Computed values

When tetragonal Al2BP3 (I-4m2, #119) (+4.5% shear strain between [110] and [001]) is calculated with DD-RSH-CAM, the computed direct gap Eg,dir is 1.840 eV.

When rhombohedral SnLa2BaO6 (R3, #146) is calculated with HSE06, the computed direct gap Eg,dir is 5.053 eV.

When NOClF4 (I4cm) is calculated with PBEsol+D3(BJ), the computed direct gap Eg,dir is 1.821 eV.

When monoclinic PtSeSO8 (Cm, #8) (+0.8% biaxial strain in the (010) plane) is calculated with HSE06+D3(BJ), the computed direct gap Eg,dir is 3.677 eV.

When orthorhombic BiNbO4 (bismuth niobate) (Cmc21, #36) is calculated with HISS, the computed direct gap Eg,dir is 4.530 eV and the hole effective mass mh* harmonically averaged over directions is 2.455 mₑ. Experiment gives BiNbO4 (P-1) a band gap of 3.36 eV (powder, diffuse reflectance).

We ran HSE06 on Mg3CdO4 (Cmmm) (at 5 GPa) and found that its computed direct gap Eg,dir is 4.297 eV.

We ran SCAN+rVV10 on rhombohedral Li2RbAsBr6 (R-3, #148) (on the lattice of RbLi2SbBr6) and found that its computed direct gap Eg,dir is 3.473 eV.

When tetragonal AlGa2InP4 (I-4, #82) is calculated with evGW@r2SCAN, the computed direct gap Eg,dir is 2.516 eV.

We ran PBEsol0 on CsPbCO3F (P-6m2) (+1.5% biaxial strain in the (0001) plane) and found that its computed direct gap Eg,dir is 5.801 eV, its energy difference ΔE with respect to the unstrained lattice is 1.952 meV atom⁻¹ and its average in-plane normal stress (+ tensile, − compressive) is 1.419 GPa.

When orthorhombic TlKGeCl5Br (Imm2, #44) is calculated with r2SCAN, the computed direct gap Eg,dir is 1.957 eV.

We ran DSH on rhombohedral Zn3S2Se (R3m, #160) and found that its computed direct gap Eg,dir is 3.268 eV.

When Zn2STe (P3m1) is calculated with PBE0-1/3, the computed direct gap Eg,dir is 2.504 eV.

We ran HSEsol on MgAgAs-type SnAuSc (-2% uniaxial strain along [001]) and found that its computed direct gap Eg,dir is 1.641 eV.

When chalcopyrite LGSe is calculated with HSE06, the computed direct gap Eg,dir is 3.163 eV, the hole effective mass mh* harmonically averaged over directions is 0.471 mₑ, the polycrystalline shear modulus in the Voigt-Reuss-Hill approximation is 19.77 GPa, the Young's modulus (Voigt–Reuss–Hill average) is 50.80 GPa, the elastic constant C11 is 56.89 GPa and the elastic constant C12 is 24.65 GPa. As measured, it has a band gap of 3.4 eV (powder, optical band gap).

We ran RS-DDH on trigonal Te (tellurium) (P3221, #154) and found that its computed direct gap Eg,dir is 1.272 eV. As measured, Te (hexagonal, P3121) has a band gap of 0.33 eV.

We ran HSE06 on Ge3Si (P3m1) (+2% biaxial strain in the (0001) plane) and found that its computed direct gap Eg,dir is 0.265 eV.

When tetragonal Ga2BAs3 (I-4m2, #119) (+3% biaxial strain in the (001) plane) is calculated with HSE12, the computed direct gap Eg,dir is 1.409 eV.

We ran evGW0@r2SCAN on rhombohedral SnZnSc2O6 (R3, #146) (+1% uniaxial strain along [0001]) and found that its computed direct gap Eg,dir is 5.352 eV.

We ran r2SCAN+rVV10 on tetragonal GaAuS2 (P42/m, #84) (on the lattice of AuAlS2) and found that its computed direct gap Eg,dir is 3.349 eV.

We ran TASK on w-BN (P63mc) (+2.4% uniaxial strain along [11-20]) and found that its computed direct gap Eg,dir is 9.378 eV. As measured, BN (hexagonal (layered), P63/mmc) has a smallest direct gap of 6.42 eV (film, 300 K, photocurrent excitation spectroscopy).

We ran r2SCAN+rVV10+SOC on rhombohedral MgCdSSe (R3m, #160) (+1.5% biaxial strain in the (0001) plane, other dimensions held) and found that its computed direct gap Eg,dir is 1.525 eV.

When K2RuO2Cl4 (I4/mmm) is calculated with r2SCAN, the computed direct gap Eg,dir is 1.810 eV.

We ran GW (G0W0 from HSE06) on GeSi3 (Cmcm) (-0.75% biaxial strain in the (001) plane) and found that its computed direct gap Eg,dir is 1.196 eV.

When tetragonal Ca2NaSbO (P4/mmm, #123) is calculated with DD-RSH-CAM, the computed direct gap Eg,dir is 1.406 eV.

When cubic NbAlPb2O6 (Fm-3m, #225) is calculated with DD-PBE0, the computed direct gap Eg,dir is 4.147 eV.

We ran HSE06 on monoclinic AlNaSe2 (C2/c, #15) (-1.6% biaxial strain in the (001) plane) and found that its computed direct gap Eg,dir is 3.578 eV.

We ran HISS on orthorhombic InTaO4 (indium tantalate) (Cmmm, #65) and found that its computed direct gap Eg,dir is 4.977 eV.

We ran HSE06 on monoclinic HfNa2Cl2Br4 (C2/m, #12) and found that its computed direct gap Eg,dir is 4.506 eV.

We ran PBEsol on trigonal Mg2NaCsSb2 (P-3m1, #164) (on the lattice of CsNaCd2Sb2) and found that its computed direct gap Eg,dir is 1.371 eV.

We ran CAM-B3LYP on monoclinic Hg3Cd3Se2Te4 (Cm, #8) (+2.4% uniaxial strain along [010], other dimensions held) and found that its computed direct gap Eg,dir is 2.868 eV.

When tetragonal Mg3BN3 (magnesium boron nitride) (P4/mmm, #123) (+0.8% biaxial strain in the (001) plane) is calculated with HSE06, the computed direct gap Eg,dir is 1.506 eV.

We ran r2SCAN0+SOC on Zn3CdSSeTe2 (Cm) and found that its computed direct gap Eg,dir is 2.482 eV.